Calculated properties

Within HSE06, the point defect Sc_{Ru} in B20 RuSi (site fraction 1/16) is found to have a calculated widest band gap in the vicinity of the Fermi level of 0.488 eV and a calculated ε(lowest unoccupied) − ε(highest occupied) of 0.000 eV. In experiments on undoped RuSi (P213), the band gap is 0.26 eV (electrical transport). Within TM, a (110) slab of tetragonal GaRu2W (No. 123) (6.3 Å thick) is found to have a work function φ of 4.8 eV. The point defect Au_{Ni} in hexagonal perovskite BaNiO3 (site fraction 1/6) was studied in PBEsol, where its net μ_spin per cell equals 1 μB and its maximum site-projected spin moment equals 0.264 μB. Within HSEsol, a film with its surfaces parallel to the (110) planes of YZn2Zr (thickness ≈ 7 Å, indices referred to the ordered cell) is found to have a work function φ of 3.8 eV. Within PBEsol, trigonal AgAu2SrZn2 (No. 164) is found to have a B0 of 72 GPa. Within r2SCAN+rVV10, the point defect C_{Se} in alpha-GeSe (site fraction 1/16) is found to have a substitutional energy of 3.9 eV. A (010) slab of beta-AgGaO2 (7.1 Å thick) was studied in r2SCAN, where its calculated direct band gap equals 1.105 eV. As measured, bulk AgGaO2 (β, cristobalite structure, Pna21) has a band gap of 2.18 eV. The neutral point defect V_{Cd} in orthorhombic CdO3Sr2 (No. 44) (30 atoms per supercell) was studied in PBEsol, where its net μ_spin per cell equals 2 μB and its maximum site-projected spin moment equals 0.214 μB. A (100) slab of tetragonal Fe2SnU2 (No. 127) (3.6 Å thick) was studied in vdW-DF-cx+SOC, where its mean density of states in a window of roughly ±0.2 eV centred on EF equals 2.145 states/eV per atom, its maximum site-projected spin moment equals 1.720 μB and its maximum absolute local orbital moment equals 1.696 μB. Within HSE12s, a (110) slab of tetragonal AgAuSc (No. 123) (5.0 Å thick) is found to have a work function φ of 3.8 eV. The neutral point defect O_{i} in cubic AgAl6Cu (No. 225) (32-atom simulation cell, with respect to the elemental phases) was studied in r2SCAN+rVV10 (remark: doubtful: it includes the strain energy of another functional's geometry), where its ΔEf equals -3.9 eV. Within r2SCAN+rVV10, a (101) slab of tetragonal BaO2Y2 (No. 139) (7.7 Å thick) is found to have a calculated VBM–CBM gap of 0.0 eV. The point defect Cd_{Mg} in tetragonal Mg2Pt9Sb (No. 123) (site fraction 1/8) was studied in optPBE-vdW, where its substitutional energy equals 1.8 eV. The neutral point defect V_{N} (site 1 of 3) in rhombohedral In5N3P2 (No. 160) (30 atoms per supercell) was studied in r2SCAN, where its mean density of states in a window of roughly ±0.4 eV centred on EF equals 0.147 states/eV per atom. tetragonal CoGa3NiRu (No. 139) was studied in PBEsol, where its ΔHf equals -0.4 eV/atom. The (110) surface of HfPdCu (I4mm) (9.5 Å film) was studied in r2SCAN+SOC, where its mean density of states in a window of roughly ±0.2 eV centred on EF equals 0.455 states/eV per atom. A (110) slab of tetragonal AgCu5Zn4 (No. 123) (6.2 Å thick) was studied in GAM, where its calculated VBM–CBM gap equals 0.0 eV. rhombohedral AuCo3Sb12 (No. 148) was studied in HSE06, where its mean density of states in a window of roughly ±0.4 eV centred on EF equals 0.291 states/eV per atom. CsAlH2 (Cmcm) was studied in LDA (remark: doubtful), where its ⟨ε∞⟩ equals 7.269 and its polarization-averaged long-wavelength refractive index equals 2.696. Within PBEsol, substitutional vanadium on the Mo site (next to 4 Nb and 4 W) in trigonal Mo4Nb3W2 (No. 164) (site fraction 1/16) is found to have a mean density of states in a window of roughly ±0.4 eV centred on EF of 0.548 states/eV per atom. Within PBEsol, orthorhombic K8LiNa3P4 (No. 44) is found to have a harmonic mean of the directional hole effective masses of 0.913 m₀ and a ΔE_mix vs. P63/mmc K2NaP and P63/mmc K2LiP of 5.485 meV/atom. 1T-PtSe2 was studied in rev-vdW-DF2, where its mean atomic volume equals 21 Å³ per atom. As measured, it has a volume of 20.18 Å³/atom (diffraction). Within r2SCAN, tetragonal Ag2BaSb2 (No. 129) is found to have a lattice parameter a of 4.818 Å, a cell length c of 11.76 Å, a theoretical density of 7.258 g cm⁻³, an avg. NN distance rNN of 2.972 Å and a shortest interatomic distance d_min of 2.738 Å. A 2D form of orthorhombic MoSTe (No. 44) (2 ML) was studied in TASK, where its valence band maximum below the vacuum level equals 5.0 eV. A film with its surfaces parallel to the (100) planes of AgF5K (about 13 Å thick, orientation given in the ordered crystal's axes, with bromine in place of the outermost fluorine) was studied in vdW-DF3-opt1, where its mean density of states in a window of roughly ±0.2 eV centred on EF equals 0.375 states/eV per atom. Within HISS, Bi3AsS3 (P21/m) is found to have a calculated VBM–CBM gap of 1.0 eV. The point defect Si_{C} in trigonal CF2Sc2 (No. 164) (x_Si = 25%) was studied in PBEsol, where its calculated ε(lowest unoccupied) − ε(highest occupied) equals 0.184 eV. A (001) slab of orthorhombic Mg2PtSr (No. 63) (4.1 Å thick) was studied in r2SCAN, where its mean density of states in a window of roughly ±0.2 eV centred on EF equals 0.448 states/eV per atom. tetragonal Fe8Ni (No. 139) was studied in r2SCAN, where its net magnetic moment μ equals 2.5 μB/atom. rhombohedral F6LiOs (No. 148) was studied in TASK, where its maximum site-projected spin moment equals 2.454 μB. Within HSE06, a neutral Se-on-Te antisite in Y8SiTe3Se3 (R-3m) (30-atom cell) is found to have a mean density of states in a window of roughly ±0.4 eV centred on EF of 0.372 states/eV per atom. The point defect Te_{I} in monoclinic IPoSb (No. 12) (site fraction 1/12) was studied in BEEF-vdW (remark: doubtful: it includes the strain energy of another functional's geometry), where its substitutional energy equals 1.3 eV.